1. BaZnP2O7 in P-1: r2SCAN+D4 formation energy -2.66 eV/atom
2. CdI2-type vanadium dichloride: optB86b-vdW formation energy -1.38 eV/atom [lab value: formation enthalpy = -108 kcal/mol (298 K)]
3. Ba3V2O8 in R-3m: DFT (r2SCAN) formation energy -3.09 eV/atom
4. strontium magnesium fluoride in P21, monoclinic: vdW-DF3-opt2 formation energy -3.90 eV/atom
5. Ga4SnS7 in Pc, monoclinic: DFT-LDA formation energy -0.67 eV/atom
6. Magnéli phase tetratitanium heptoxide: r2SCAN+D3 formation energy -3.28 eV/atom [lab value: formation enthalpy = -3.1937 eV/atom (298 K)]
7. La3CuO2S3 in Pnma, orthorhombic: PBE+D3 formation energy -2.50 eV/atom
8. UAl3 in Pm-3m: r2SCAN+D3 formation energy -0.25 eV/atom [lab value: formation enthalpy = -108.4 kJ/mol (298 K, adiabatic calorimetry)]
9. Tl6SI4 in P4/mnc, tetragonal: r2SCAN0 formation energy -0.74 eV/atom [lab value: formation enthalpy = -595 kJ/mol (at 298 K, by electromotive force measurements)]
10. cubic Laves phase NbCo2: optB86b-vdW formation energy -0.17 eV/atom [lab value: formation enthalpy = -13.7 kcal/mol (298 K)]
11. triuranium silicide in I4/mcm, tetragonal: DFT-LDA formation energy -0.21 eV/atom [lab value: formation enthalpy = -100 kJ/mol (fluorine bomb calorimetry)]
12. CsAg5Te3 in P42/mnm, tetragonal: hybrid DFT (HSE06) formation energy -0.41 eV/atom
13. L12 YPd3 in Pm-3m: BEEF-vdW, with its ensemble's spread formation energy -0.88 eV/atom [lab value: formation enthalpy = -316 kJ/mol (direct synthesis calorimetry)]
14. CsYZnSe3 in Cmcm, orthorhombic: r2SCAN+D3 formation energy -1.67 eV/atom
15. olivine Tm2ZnS4: vdW-DF3-opt2 formation energy -1.78 eV/atom
16. aluminum trichloride in C2/m, monoclinic: PBE0 formation energy -1.67 eV/atom [lab value: formation enthalpy = -704.2 kJ/mol (298.15 K)]
17. CA2 in C2/c, monoclinic: PET-MAD (a learned potential that was trained on r2SCAN), at its own relaxed structure and not DFT's formation energy -3.32 eV/atom [lab value: formation enthalpy = -3994 kJ/mol (298 K)]
18. bismuthinite (bismuth trisulfide) in Pnma, orthorhombic: optB88-vdW formation energy -0.43 eV/atom [lab value: formation enthalpy = -143.1 kJ/mol (orthorhombic, 298 K)]
19. NaCl-type lutetium mononitride: vdW-DF2 formation energy -1.83 eV/atom [lab value: formation enthalpy = -1.57 eV/atom (NaCl type)]
20. yttrium tritelluride in Cmcm, orthorhombic: revPBE+D3 formation energy -0.99 eV/atom
21. alpha-aluminium hydride: revPBE formation energy 0.06 eV/atom [lab value: formation enthalpy = -11 kJ/mol (298 K, polymeric solid)]
22. α-strontium metasilicate in C2/c, monoclinic: r2SCAN+D3 formation energy -3.31 eV/atom [lab value: formation enthalpy = -1633.9 kJ/mol (298 K)]
23. silver iodate in Pca21, orthorhombic: vdW-DF-cx formation energy -0.33 eV/atom [lab value: formation enthalpy = -42.02 kcal/mol, or -0.3644 eV/atom (298 K)]
24. beta1-trinickel silicide: MS2 formation energy -0.39 eV/atom [lab value: formation enthalpy = -149 kJ/mol (298 K)]
25. Ba3ZnSb2O9 in P63/mmc, hexagonal: hybrid DFT (HSE06) formation energy -2.14 eV/atom
26. Cs2SnP2Se6 in P21/c, monoclinic: revPBE+D3 formation energy -0.57 eV/atom
27. orthorhombic perovskite sodium magnesium fluoride: DFT (r2SCAN) formation energy -3.51 eV/atom [lab value: formation enthalpy = -1716 kJ/mol, or -3.557 eV/atom (298 K)]
28. SnF4 in I4/mmm, on the r2SCAN+rVV10 structure: RPA (remark: from white Sn) formation energy -2.54 eV/atom [lab value: formation enthalpy = -1188 kJ/mol (298.15 K)]
29. KB6 in Pm-3m: HSEsol formation energy 0.02 eV/atom
30. B1 thorium monocarbide: BEEF-vdW, with its ensemble's spread formation energy -0.32 eV/atom [lab value: formation enthalpy = -125.6 kJ/mol (298 K)]
31. filled skutterudite EuRu4Sb12: PBE+D3 formation energy -0.33 eV/atom
32. rocksalt titanium mononitride: OFR2 formation energy -1.95 eV/atom [lab value: formation enthalpy = -336.4 kJ/mol, or -1.743 eV/atom (cubic, 298 K)]